When a (001)-oriented surface of Y5CuTe4 (I4/m, No. 87) is calculated with RPBE, the adsorption energy of O by RPBE is -1.98 eV, the adsorption energy of H2O by RPBE is -0.61 eV and the adsorption energy of O less that of H2O by RPBE is -1.37 eV.

We ran r2SCAN meta-GGA on CaAsP2 (P-1, No. 2) and found that its volume is 21.3 Å³/atom.

When the (12-30) surface of CsMo3S3 (P63/m) is calculated with r2SCAN meta-GGA, the surface energy is 0.25 J/m2.

We ran r2SCAN+rVV10 on FeCo8 (I4/mmm, No. 139) and found that its largest atomic moment is 2.93 μB, its magnetisation is 2.08 T, its size of the spin polarisation at Fermi level is 59 % and its lead of parallel spins over the best other order is 175 meV per magnetic atom.

When ZrTaP (Pnma, No. 62) is calculated with r2SCAN meta-GGA, the shear modulus is 110 GPa and the Young's modulus is 276 GPa.

We ran HSE06 hybrid DFT on AgCd2AlTe4 (I-42m, No. 121) and found that its theoretical least direct gap is 1.83 eV.

We ran HSE06 hybrid DFT on PrTeCl (P4/nmm) (remark: 4f levels left out) and found that its theoretical band gap is 1.01 eV.

When Sn15MoTe16 (Im-3m, No. 229) is calculated with HSE06 hybrid DFT, the theoretical band gap is 0.00 eV.

We ran HSE06 hybrid DFT on Al2GeO5 (Pnnm, No. 58) and found that its energy of formation is -2.62 eV/atom.

We ran r2SCAN meta-GGA on BaAu11In (C2/m, No. 12) (remark: +0.40 eV and +0.70 eV on other faces) and found that its adsorption energy of O by r2SCAN is 1.08 eV.

When Mg2Ag5Sn (P4/mmm, No. 123) is calculated with r2SCAN+rVV10, the bulk modulus is 87 GPa.

We ran HSE06 hybrid DFT on alpha-GaPO4 and found that its theoretical band gap is 6.69 eV. As measured, GaPO4 (P3121) has a band gap of 7.1 eV.

When CaHf(PO4)2 (C2/m, No. 12) is calculated with r2SCAN meta-GGA, the density is 4.33 g/cm³, the energy above competing phases is 35 meV/atom and the cohesive energy is 6.21 eV/atom.

We ran r2SCAN meta-GGA on a (100)-oriented surface of V5GeSi2 (Fmmm, No. 69) and found that its surface energy is 2.18 J/m2.

We ran r2SCAN+rVV10, against HSE06's band edges on Pd on Al's site in In3AlAs4 (P-43m) and found that its defect's donor level, below the conduction-band bottom is 0.67 eV, its defect's acceptor level, above the valence-band top is 0.63 eV, its defect's deepest level, from the nearer band edge is 0.40 eV, its peak of the defect's emission is 0.50 eV and its defect's classical barrier to capture is 0.48 eV.

When K3Au5In (Imma, No. 74) is calculated with r2SCAN meta-GGA, the net moment is 0.00 μB/atom.

We ran r2SCAN meta-GGA on a (101)-oriented surface of orthorhombic Pt3Si and found that its surface energy is 1.64 J/m2.

When Sr2ZnO3 (C2/c, No. 15) is calculated with HSE06 hybrid DFT, the theoretical band gap is 4.18 eV.

We ran r2SCAN meta-GGA on EuPd2Si2 (I4/mmm) and found that its density is 7.86 g/cm³, its energy above competing phases is -45 meV/atom, its cohesive energy is 4.79 eV/atom and its states at Fermi level is 0.75 per eV per atom.

When PtSi3P2 (P1, No. 1) (carriers: electrons) is calculated with HSE06 hybrid DFT, the electron mass in HSE06, in the lightest direction is 0.14 mₑ, the electron mass in HSE06, in the heaviest direction is 1.62 mₑ, the assured density-of-states mass of the electrons in HSE06 is 0.37 mₑ, the complexity factor of the electrons in HSE06 is 1.7, the assured complexity factor of the electrons in HSE06 is 1.7 and the least vertical distance from the electrons' band to the next, near its edge, in HSE06 is 0.72 eV.

When NaSr2Ta3O9 (P-3m1, No. 164) is calculated with r2SCAN+rVV10, the elongation of the equilibrium shape is 1, the flatness of the equilibrium shape is 1, the share of the equilibrium shape on its main form of face is 26 %, the mean surface energy of the equilibrium shape is 1.526 J/m², the formation energy of a 5 nm particle is -2.973 eV per atom and the sphericity of the equilibrium shape is 0.97.

We ran r2SCAN meta-GGA on a (010)-oriented surface of Pr2Ni7P4 (Pmn2_1, No. 31) (spin-restricted) and found that its surface energy is 1.58 J/m2.

We ran r2SCAN+rVV10 on Ba2PdGa (R3m, No. 160) and found that its bulk modulus is 17 GPa.

When a (2-1-13)-oriented surface of Sr3GeN3 (R-3, No. 148) is calculated with r2SCAN meta-GGA, the surface energy is 0.86 J/m2.